Computed values

compound & space group & case & theory & remark & result & measured \\
\hline
HgS & No. 5 & - & rVV10 & - & V/N 25.1 Å^3/atom & HgS (F-43m): volume 25.05 Å³/atom (diffraction) \\
Ba2CdWO6 & No. 87 & under an applied pressure of 6 GPa & SevenNet-l3i5 (machine-learned potential) & - & V/N 14.6 Å^3/atom & - \\
CdAl2SeTe3 & No. 1 & ε = +3% along [010], all other strain components zero & DFT-PBEsol & - & static εr 10.6 & - \\
NaGaSnO4 & No. 82 & - & DFT-PBEsol & - & compression modulus 40 GPa & - \\
Al7N3Sb4 & No. 146 & - & GW (G₀W₀@HSE06) & - & computed min. direct gap 1.646 eV & - \\
W8Hg & No. 139 & in the Ta8Hg lattice & DFT (r2SCAN) & - & electronic density of states near the Fermi level (within about 0.2 eV) 0.792 states/eV per atom & - \\
Ga2PSb & R3m & +1.2% biaxial strain in the (0001) plane & DFT (LDA) & - & V/N 24.4 Å^3/atom & - \\
In3PSb2 & No. 119 & - & DFT-PBEsol & - & min. optical phonon freq. at Γ (imag. as negative) 35.67 cm^-1; orientation-averaged phonon thermal conductivity at 300 K 8.020 W/mK; κL perpendicular to c at 300 K 8.689 W/mK; c-axis lattice thermal conductivity at 300 K 6.681 W/mK; κl,avg (300 K, no isotope scattering) 8.051 W/mK & - \\
CdInGaTe2S2 & P1 & - & DFT-PBEsol & - & average electron effective mass 0.13 m₀ & - \\
ordered Hf0.2Ti0.8S2 & No. 12 & (001) in-plane biaxial strain of +0.8% & rVV10 & - & min. optical phonon freq. at Γ (imag. as negative) -87.57 cm^-1 & - \\
GeSiO4 & I41md & -2% uniaxial strain along [110] & DFT (r2SCAN) & - & V/N 8.5 Å^3/atom & - \\
wurtzite ZnS & - & -4.5% uniaxial deformation along [1-100] & DFT (r2SCAN) & - & strain averaged over the two transverse directions 1.329 % & - \\
W5Pb & No. 65 & - & MACE-MPA-0 (machine-learned potential) & - & min. optical phonon freq. at Γ (imag. as negative) 15.04 cm^-1 & - \\
ScAgO & No. 129 & - & MACE-MPA-0 (machine-learned potential) & - & V/N 16.1 Å^3/atom & - \\
CdSnAs2 & No. 115 & - & DFT (r2SCAN) & - & enthalpy of formation -0.18 eV per atom & CdSnAs2 (I-42d): formation enthalpy -60.7 kJ/mol \\
ordered AcLuTe2.5S0.5 & No. 8 & - & DFT (r2SCAN) & - & V/N 33.0 Å^3/atom & - \\
Mg4CuZn & No. 97 & - & DFT (LDA) & - & V/N 18.1 Å^3/atom & - \\
ZrCoZn & Cmcm & -0.8% uniaxial strain along [001] & DFT-PBEsol & without LO-TO splitting & highest optical phonon frequency at Γ 261 cm^-1 & - \\
RhPtAl2 & No. 139 & - & hybrid DFT (HSE06) & - & electronic density of states near the Fermi level (within about 0.2 eV) 0.194 states/eV per atom; Fermi velocity averaged over the Fermi surface 11.27 10⁵ m/s & - \\
ZrCo5 & F-43m & - & MACE-MPA-0 (machine-learned potential) & - & polycrystalline longitudinal sound velocity 5.710 km/s; shear sound speed (polycrystalline) 2.823 km/s; Debye temperature from elastic wave velocities 403.5 K & - \\
α-WSnO4 & - & (001) in-plane biaxial strain of +0.5% & hybrid DFT (HSE06) & - & min. optical phonon freq. at Γ (imag. as negative) -31.24 cm^-1 & - \\
ordered Hg0.6Zn0.4S & No. 160 & in the Hg3Zn2Se5 lattice & DFT (r2SCAN) & - & computed min. direct gap 0.157 eV & - \\
double perovskite Ca3WO6 & - & (100) in-plane biaxial strain of +2.4% & HSEsol+SOC & - & computed electronic band gap 4.67 eV & unstrained Ca3WO6 (P21/c): band gap 3.6 eV (powder, diffuse reflectance) \\
SiTe2 & No. 122 & +0.8% uniaxial deformation along [001] & DFT (r2SCAN) & - & V/N 34.6 Å^3/atom & - \\